Computed values

## Mo4Ti3HfC8 (P-1)
TM results
density of states within about 0.4 eV of the Fermi energy: 0.328 states/eV per atom

## CrTl2AgCl6 (C2/m), neutral interstitial Cr, periodic cell with 30 atoms
DFT-HSE06 results
computed maximum gap around the Fermi energy: 0.882 eV
computed energy gap between occupied and unoccupied states: 0.527 eV
M_tot per cell: 15 μB
largest atomic spin magnetic moment: 3.537 μB

## VNi2PO7 (Cm), Au on the Ni site, 1/6 substitution
DFT-PBEsol results
substitution energy E_sub: 2.08 eV

## γ-GaSe, Re on the Se site (site 2 of 2), 1/14 substitution
r2SCAN+rVV10 results
computed maximum gap around the Fermi energy: 0.688 eV
computed energy gap between occupied and unoccupied states: 0.688 eV
measured: undoped GaSe (R3m): band gap 2.0 eV

## Pb4SSe2Te(110) surface (P4/mmm), film thickness 12.3 Å
DFT-PBEsol results
E_vac − E_CBM: 3.69 eV

## CaMgPd2Si2 (P-3m1), Pt substituting for Pd, 1 in 18
DFT-r2SCAN results
density of states within about 0.4 eV of the Fermi energy: 0.382 states/eV per atom

## CdC4N2H4Cl2 (C2/m), Br on the Cl site, 1/4 substitution
DFT-r2SCAN results
a-axis length: 12.19 angstrom
lattice parameter b: 7.582 angstrom
lattice constant c: 3.814 angstrom
avg. dopant–NN distance (6 neighbors): 2.879 angstrom
volumetric strain based on volume per atom: 2.724 %

## AgSr2 (C2/m)
PET-OMAD-S (machine-learned potential) results
formation enthalpy: -0.18 eV/atom

## AlPt4Sc2Si (Amm2), Ag on the Pt site (next to 2 Al, 4 Pt, 4 Sc and 1 Si), 1/24 substitution
DFT-r2SCAN results
a-axis length: 7.116 angstrom
lattice parameter b: 3.584 angstrom
lattice constant c: 10.15 angstrom
avg. dopant–NN distance (11 neighbors): 2.845 angstrom
volumetric strain based on volume per atom: 0.361 %

## ZnHg3Se2Te2(11-20) surface (R3m), film thickness 4.4 Å
DFT-r2SCAN results
E_vac − E_CBM: 3.77 eV

## SnFe2U2(100) surface (P4/mbm), film thickness 7.2 Å
DFT-PBEsol results
average nearest-neighbour interatomic distance: 2.445 angstrom
slab thickness between the outermost nuclei: 5.694 angstrom
shortest interatomic distance: 2.308 angstrom

## ilmenite-type ZnTiO3 (R-3)
DFT (LDA) results
computed maximum gap around the Fermi energy: 3.066 eV
computed energy gap between occupied and unoccupied states: 3.066 eV
measured: band gap 3.1 eV

## GaAgSc(100) surface (Immm), film thickness 8.9 Å
DFT-PBEsol results
work function φ: 4.38 eV

## BaSrAl4O8 (P-31m), neutral Al vacancy, 42-atom cell
DFT-r2SCAN results
average outward relaxation of the first-neighbor shell around the defect: 0.237 angstrom
largest displacement magnitude among host-lattice atoms: 0.402 angstrom

## ScZr5Rh6 (Cmmm)
DFT-HSE06 results
remark: doubtful: it includes the strain energy of another functional's geometry
formation enthalpy: -0.97 eV/atom

## Pt3Ti2(001) surface (Cmcm), film thickness 6.9 Å
DFT-HSE06 results
work function φ: 4.42 eV

## Cu2CaSi(11-20) surface (R-3m), film thickness 4.1 Å
DFT-HSE06 results
remark: doubtful: it includes the strain energy of another functional's geometry
surface energy per unit area: 1.03 J/m^2

## CoNi, (001) film, about 8 Å thick ({10-11} on the underlying hexagonal axes)
vdW-DF results
magnetic moment per atom: 1.18 μB per atom

## SiGe(100) surface (Pmma), slab thickness 7.8 Å, H-passivated
SCAN+rVV10 results
IP: 4.71 eV

## Sn2NiAuBa, film, in (100) orientation,, ~9 Å thick, indexed on the ordered crystal's axes, outermost Sn replaced by Ge
HSE12s results
density of states within about 0.2 eV of the Fermi energy: 0.526 states/eV per atom

## Sn5S9Se (P3m1), Ge on the Sn site (site 5 of 5), 1/15 substitution
r2SCAN+D3(BJ) results
substitution energy E_sub: 0.97 eV

## ZnMgSrGe2(100) surface (I-4m2), film thickness 8.8 Å
AM05 results
density of states within about 0.2 eV of the Fermi energy: 0.285 states/eV per atom

## kotulskite (PdTe) (P63/mmc), Br substituting for Te, 1 in 16
DFT (LDA) results
density of states within about 0.4 eV of the Fermi energy: 0.540 states/eV per atom

## Zn3PtLa4 (P4/mmm), neutral Pt-site vacancy, periodic cell with 32 atoms
DFT-HSE06 results
density of states within about 0.4 eV of the Fermi energy: 0.751 states/eV per atom